Calculated properties

wurtzite ZnS (P63mc), +0.5% uniaxial strain along [0001]
functional: HSE06@PBE
calculated band gap: 3.5 eV
experiment: unstrained ZnS (2H, P63mc): band gap = 3.91 eV (2 K, gap at Gamma)

GaBNP (P3m1)
functional: AM05
calculated band gap: 0.5 eV

2H-SiC (P6_3mc)
functional: PBEsol+D3(BJ)
calculated band gap: 2.1 eV
experiment: band gap = 3.2 eV (2H)

Cs3Bi (Fm-3m)
functional: HSE06@PBE
calculated band gap: 0.8 eV
experiment: band gap = 0.55 eV (β)

θ-TaN (P-6m2)
functional: PBEsol
calculated band gap: 0.0 eV
experiment: TaN (ε, hexagonal, P-62m): band gap = 0 eV (a metal, no gap)

Li2ZrN2 (P-3m1), -1% uniaxial strain along [11-20]
functional: PBEsol
calculated band gap: 1.6 eV

AlBN2 (P3m1)
functional: HSE06@PBE
calculated band gap: 5.6 eV

zinc blende GaN (F-43m)
functional: PBEsol
calculated band gap: 1.7 eV
experiment: band gap = 3.3 eV (zincblende, low temperature)

fcc Ir, at 10 GPa
functional: r2SCAN
calculated band gap: 0.0 eV
experiment: Ir (fcc, Fm-3m) at ambient pressure: band gap = 0 eV (a metal, no gap)

GaAl2N3 (P3m1)
functional: GW (G₀W₀@PBE)
calculated band gap: 4.2 eV
experiment: GaAl2N3 (alloy, P63mc): band gap = 4.87 eV (film, optical transmittance and reflectance)

half-Heusler ZrCoSb, on the lattice of ZrCoBi
functional: AM05
calculated band gap: 1.1 eV

B2AsSb (P-4m2), -1.5% biaxial strain in the (001) plane
functional: PBE0
calculated band gap: 1.9 eV

ordered Ga0.5Al0.5P0.5Sb0.5 (Pmm2)
functional: HSE06
remark: doubtful: the step to a band edge, which was taken from another method's bands, may not hold here
calculated band gap: 1.0 eV

sphalerite-type CdSe
functional: GLLB-SC
calculated band gap: 1.5 eV
experiment: band gap = 1.7 eV (sphalerite, 300 K, direct)

Ca2AsBr (R-3m)
functional: WC
calculated band gap: 1.3 eV

BAl2As3 (I-4m2)
functional: HSE06
calculated band gap: 1.5 eV